At the LDA level, ZrSnS4 (space group P-3m1) shows a computed minimum direct energy gap of 1.383 eV.
At the GW (G0W0 from PBEsol) level, bulk Janus 3R-MoSSe shows a computed minimum direct energy gap of 2.067 eV.
According to PBEsol, VIr3 (space group Pm-3m) has a volume of 13.7 A^3/atom. In the lab, it shows a volume of 13.83 Å³/atom (diffraction).
According to revPBE, MgLi2P (space group Pnma) has an electronic density of states near the Fermi level (within about 0.4 eV) of 0.293 states/eV per atom.